Simulation summary

manganese(II) sulfide (I-4m2) was studied in DFT-LDA, where its average volume per atom equals 18.6 Å³ per atom. In experiments on MnS (F-43m), the volume is 21.95 Å³/atom (diffraction).

the Ru-Ni-Ir compound RuNiIr (I4mm) (on the lattice of RuNiCu) was studied in GGA-PBEsol, where its bulk resistivity at room temperature equals 8.1 uOhm cm.

Within AM05+SOC, the Mg-Hf-Ir compound MgHfIr2 (Fm-3m) is found to have an average volume per atom of 15.7 Å³ per atom.

Within GGA-PBEsol, the Pd-Cu-Ga compound Pd3CuGa2 (P4/mmm) (remark: doubtful: the cell is unstable against strain in DFT) is found to have a second-order elastic constant C11 of 173.4 GPa, a second-order elastic constant C12 of 191.3 GPa, a second-order elastic constant C13 of 140.3 GPa, a second-order elastic constant C33 of 255.0 GPa and a second-order elastic constant C44 of 53.28 GPa.

the Mo-Cu-Ga compound Mo4CuGa (I422) was studied in r2SCAN meta-GGA, where its ρλ along the c-axis equals 20.98 10⁻¹⁶ Ω m².

TiAl3N4 (Pm-3m) was studied in GGA-PBEsol, where its N(E) within ~0.4 eV of EF equals 0.170 states/eV per atom, its Hill shear modulus equals 202.9 GPa, its Young's modulus (Voigt–Reuss–Hill average) equals 485.3 GPa, its highest zone-center phonon frequency of the computed cell equals 668.8 cm-1, its mixing energy relative to AlN and TiN in the Fm-3m structure equals 153.0 meV per atom and its ν (Hill average) equals 0.196.

Bi2Te3-type In2Te3 (R-3m) was studied in AM05+SOC, where its N(E) within ~0.2 eV of EF equals 0.318 states/eV per atom.

Within SG4, Na2 Rb2 S3 Se1 Zr1 (P1) is found to have a calculated VBM–CBM gap of 2.97 eV.

YSeF (P63/mmc) was studied in GGA-PBEsol, where its average volume per atom equals 17.8 Å³ per atom. As measured, YSeF (Pnma) has a volume of 21.28 Å³/atom (diffraction).

Within r2SCAN meta-GGA, aluminium sulfide (Cc) is found to have a mean electronic dielectric constant ε∞ of 4.518 and a long-wavelength index of refraction (isotropic average) of 2.126.

Within GGA-PBEsol, the beryllium zinc cadmium selenide BeZn2CdSe4 (P-42m) is found to have an average volume per atom of 22.2 Å³ per atom.

Within r2SCAN meta-GGA, Zn2Sb2O7 (C2/m) is found to have a static εr of 10.2.

NiAs-type aluminum phosphide (at 8 GPa) was studied in DFT-LDA, where its average volume per atom equals 14.7 Å³ per atom.

Within B3LYP, the cadmium zinc telluride Cd2ZnTe3 (P3m1) is found to have a calculated VBM–CBM gap of 1.73 eV.

Zn3Ga2Se6 (R3) (+1% uniaxial strain along [0001]) was studied in SG4, where its average volume per atom equals 23.4 Å³ per atom.

the silver gallium aluminum oxide Ag2GaAlO4 (P-6m2) was studied in vdW-DF-cx, where its formation enthalpy equals -1.75 eV/atom.

Sr3STe2 (I4/mmm) was studied in GGA-PBEsol, where its formation enthalpy equals -1.83 eV/atom.

the niobium indium boride Nb2InB2 (Cmmm) was studied in GGA-PBEsol, where its formation enthalpy equals -0.45 eV/atom.

Within PET-OMat-S (machine-learned potential), Mn3CdN (Pm-3m) (remark: not the ground state) is found to have an average volume per atom of 12.9 Å³ per atom.

Within r2SCAN meta-GGA, MgCd4Hg3S8 (P3m1) (remark: without LO-TO splitting) is found to have a top zone-centre optical mode of 363 cm-1.

Within SCAN+rVV10, Mo2 S5 Te1 W1 (Cm) is found to have an average volume per atom of 19.5 Å³ per atom.

Within r2SCAN+SOC, the V-Pd-Pt compound VPd2Pt (P4/mmm) (-1.6% biaxial strain in the (100) plane) is found to have a total magnetic moment per atom of 0.34 μB per atom.

InGaS2Se (Cm) was studied in MACE-MPA-0 (machine-learned potential), where its average volume per atom equals 26.5 Å³ per atom.

GeIn4STe6 (P-3m1) was studied in rVV10 (remark: without LO-TO splitting), where its top zone-centre optical mode equals 162 cm-1.